DFT results

At the rev-vdW-DF2 level, RuB [P-6m2] (remark: without LO-TO splitting) shows an ω_max(Γ) of 539 cm⁻¹.
At the DFT-HSE06 level, K₃AgTe [P6₃/m] (remark: without LO-TO splitting) shows an ω_max(Γ) of 210 cm⁻¹.
According to r²SCAN+D3(BJ), ZrTiTe4 [P2/m] (-1.2% biaxial strain in the (100) plane) (remark: without LO-TO splitting) has an ω_max(Γ) of 254 cm⁻¹.
At the DFT-r2SCAN level, Ti₃SiC [Pm3̄m] (using the Ti₃GaC cell parameters) (remark: without LO-TO splitting) shows an ω_max(Γ) of 678 cm⁻¹.
According to DFT-PBEsol, HfZrIn [P4/nmm] (remark: without LO-TO splitting) has an ω_max(Γ) of 185 cm⁻¹.
At the DFT-HSE06 level, RbNaO₆ [C2/m] (remark: without LO-TO splitting) shows an ω_max(Γ) of 1413 cm⁻¹.
According to DFT-PBEsol, SrYRu2Si2 [P4mm] (remark: without LO-TO splitting) has an ω_max(Γ) of 368 cm⁻¹.
Experimentally, unstrained ZrGeO4 (I41/a) has a highest zone-centre phonon of 802 cm⁻¹ (powder, Raman spectroscopy). At the DFT-r2SCAN level, ZrGeO4 [I41/a] (+0.75% biaxial strain in the (001) plane) (remark: without LO-TO splitting) shows an ω_max(Γ) of 782 cm⁻¹.
According to PET-OMat-S (machine-learned potential), MgCu₂GeSe₄ [I4̄2m] (uniaxial strain ∥ [001]: -1.5%) (remark: without LO-TO splitting) has an ω_max(Γ) of 279 cm⁻¹.
According to DFT-r2SCAN, Mg₃CdO₄ [Cmmm] (P = 15 GPa) (remark: without LO-TO splitting) has an ω_max(Γ) of 658 cm⁻¹.
At the DFT-r2SCAN level, Ca₆TiO₈ [Fm3̄m] (remark: without LO-TO splitting) shows an ω_max(Γ) of 587 cm⁻¹.
At the DFT-r2SCAN level, PbCu₂O₃ [Cmmm] (using the BaCu₂O₃ cell parameters) (remark: doubtful: a control may not isolate what it is meant to, or may not be quite as described; without LO-TO splitting) shows an ω_max(Γ) of 600 cm⁻¹.